r²SCAN+rVV10 gives monoclinic Ca2ZnAsN (P2_1/m, No. 11) a magnetic moment per atom of 0.00 μB/atom.

r²SCAN+D4 predicts that rhombohedral BiAsSe3 (R3m, No. 160) has a density of 6.61 g cm⁻³ and a decomposition energy ΔEd (compound minus competing phases) of 58 meV per atom.

r²SCAN predicts that the (021) surface of C49 HfSi2 (Cmcm) has a surface energy σ of 1.40 J/m².

r²SCAN+DMFT at 600 K with a fixed double counting, paramagnetic gives hexagonal Fe3GaGe2 (P6/mmm, No. 191) (double counting: fixed, kelvin: 600) a paramagnetic DMFT band gap of 0.0 eV, a max. long-lived local moment mz (DMFT, PM phase) of 1.22 μ_B and a largest DMFT instantaneous on-site magnetic moment (z component) of 2.03 μ_B.

HSE06 gives monoclinic Cr2TcSe4 (C2/m, No. 12) a calculated electronic band gap of 0.00 eV.

r²SCAN+rVV10 predicts that orthorhombic AgCdInSe3 (C222_1, No. 20) has a density of 5.69 g cm⁻³, a decomposition energy ΔEd (compound minus competing phases) of 2 meV per atom and an E_coh per atom of 3.11 eV atom⁻¹.

HSEsol gives Mg2SeS (R-3m) a volume of 18.6 Å³ per atom.

r²SCAN gives the (001) surface of orthorhombic NbPdSi (Pnma, No. 62) a work function of 4.22 eV.

r²SCAN+rVV10 predicts that tetragonal Pd4AuIn (P4/mmm, No. 123) has a magnetic moment per atom of 0.00 μB/atom.

r²SCANh gives trigonal Ag18In8GaAl9O36 (P-3m1, No. 164) a magnetic moment per atom of 0.00 μB/atom.

the study of adsorption in HSE06+D4 (starting from r²SCAN's structures) predicts that the (20-1) surface of monoclinic CsY3Cu2Te6 (C2/m, No. 12) has a ΔE_ads(CO) at the HSE06-D4 level of -0.58 eV.

HSE06 gives monoclinic ordered ZnGeSb0.5As1.5 (C2, No. 5) a calculated minimum direct band gap of 0.83 eV and a calculated band gap with SOC of 0.71 eV.

r²SCAN predicts that tetragonal BaY2PdO5 (P4/mbm, No. 127) has a volume of 13.9 Å³ per atom. Experimentally, it has a volume of 13.78 Å³/atom (diffraction).

r²SCAN gives hexagonal Zr5Sb3P (P6_3/mcm, No. 193) a magnetic moment per atom of 0.00 μB/atom.

r²SCAN gives cubic CaIn2O4 (Fd-3m, No. 227) a bulk modulus B0 of 137 GPa.

r²SCAN+rVV10 gives the (110) surface of monoclinic ordered CdSnSb0.5As1.5 (C2, No. 5) a surface energy σ of 0.71 J/m².